Computed values

1. LuGaO3 (P63/mmc), +2.25% shear strain between [0001] and [11-20]: HSE06@PBE theoretical electronic band gap 4.0 eV
2. zinc-blende GaAs (F-43m): WC (remark: doubtful: the gap is so narrow that the bands may be crossed or inverted) theoretical electronic band gap 0.0 eV; vs expt.: band gap 1.4 eV (zincblende)
3. Sr2TiSnO6 (I4/m), +2% uniaxial strain along [110]: HSE03 theoretical electronic band gap 4.1 eV
4. monoclinic NiHfGeSi (Pm), at the lattice parameters of TiNiGeSi: optB88-vdW theoretical electronic band gap 0.0 eV
5. rhombohedral Hg4PbSeTe4 (R3m): r2SCAN meta-GGA theoretical electronic band gap 0.0 eV
6. trigonal GaSc2N3 (P-3m1), under biaxial strain of -2.25% in the (0001) plane, other dimensions fixed: HSE06 hybrid DFT theoretical electronic band gap 1.9 eV
7. tetragonal PdScC2 (P4/nmm): DFT (PBE) theoretical electronic band gap 0.0 eV
8. NbP (I41md), +3% uniaxial strain along [001]: r2SCAN meta-GGA theoretical electronic band gap 0.0 eV; vs expt.: unstrained NbP (I41md): band gap 0 eV (a metal, no gap)
9. monoclinic PtZrAs2Br2 (Pm), at the lattice parameters of ZrPtP2Br2: rev-vdW-DF2 theoretical electronic band gap 0.0 eV
10. fct iron platinum, biaxial ε_∥ = +1.5%, (001) plane: optB88-vdW theoretical electronic band gap 0.0 eV
11. trigonal ZnHgSe2 (P3m1), biaxial ε_∥ = +1.6%, (10-10) plane: HSE06 hybrid DFT theoretical electronic band gap 0.6 eV
12. tetragonal NbNO (I4_1md): GW (G0W0@PBE) theoretical electronic band gap 1.8 eV; vs expt.: NbNO (P21/c): band gap 2.1 eV (film)
13. cubic Li3Ge (Fm-3m), at the lattice parameters of In3Ge: RPBE theoretical electronic band gap 0.0 eV
14. ScAlN2 (P4/mmm): HSE06 hybrid DFT theoretical electronic band gap 1.8 eV
15. ZrSi3O8 (C2): HSE06@PBE theoretical electronic band gap 6.9 eV
16. galena (lead sulphide), biaxial ε_∥ = +1.5%, (001) plane: revPBE theoretical electronic band gap 0.6 eV; vs expt.: unstrained PbS (NaCl type, Fm-3m): band gap 0.42 eV (300 K, direct)
17. monoclinic Sr4IBr7 (Cm): TPSS theoretical electronic band gap 4.4 eV
18. ScHf4N5 (I4/m): DFT (PBE) theoretical electronic band gap 0.0 eV
19. aluminium nitride, biaxial ε_∥ = -0.5%, (0001) plane: HSE06@PBE theoretical electronic band gap 5.6 eV; vs expt.: unstrained AlN (adamantine, P63mc): band gap 6.2 eV (300 K)
20. bcc elemental iron (Im-3m): LDA (VWN) theoretical electronic band gap 0.0 eV; vs expt.: band gap 0 eV (a metal, no gap)
21. monoclinic GeSi9 (Cm), +2% [010] uniaxial strain, lateral dimensions fixed: DFT (PBEsol) theoretical electronic band gap 0.3 eV
22. tetragonal iron monosulfide (P4/nmm): rev-vdW-DF2 theoretical electronic band gap 0.0 eV; vs expt.: FeS (P-62c): band gap 0.1 eV (p-type)
23. monoclinic AlGa3O6 (Cm), under biaxial strain of +3% in the (001) plane, other dimensions fixed: DFT-LDA theoretical electronic band gap 2.3 eV; vs expt.: Al0.5Ga1.5O3 (alloy, monoclinic beta, C2/m): band gap 5.15 eV (film, XPS energy loss onset)
24. monoclinic AlGa2PAs2 (Pm), biaxial ε_∥ = +2%, (001) plane: r2SCAN meta-GGA theoretical electronic band gap 1.3 eV
25. cubic CsPbF3 (Pm-3m): HSE06@PBE theoretical electronic band gap 4.0 eV
26. monoclinic AlIn5P6 (Pm), biaxial ε_∥ = +1%, (001) plane: HSE06@PBE theoretical electronic band gap 1.4 eV
27. rhombohedral Al2AsSb (R3m): HSE06@PBE theoretical electronic band gap 1.0 eV
28. beta-trisilicon tetranitride (P6_3/m), P63/m before relaxation: DFT (PBEsol) theoretical electronic band gap 4.2 eV; vs expt.: Si3N4 (amorphous): band gap 5.0 eV (approximate value)
29. orthorhombic TiZr3N4 (Pmmm), biaxial ε_∥ = +0.8%, (010) plane: DFT (PBE) theoretical electronic band gap 0.0 eV
30. orthorhombic WNbNaO6 (Imma): HSE06@PBE theoretical electronic band gap 4.6 eV
31. orthorhombic NbTaN2 (Imm2), under biaxial strain of +3% in the (001) plane, other dimensions fixed: DFT-LDA theoretical electronic band gap 0.4 eV
32. tetragonal YSi2NbO8 (I-4), under biaxial strain of +1.5% in the (100) plane, other dimensions fixed: DFT (PBE) theoretical electronic band gap 2.6 eV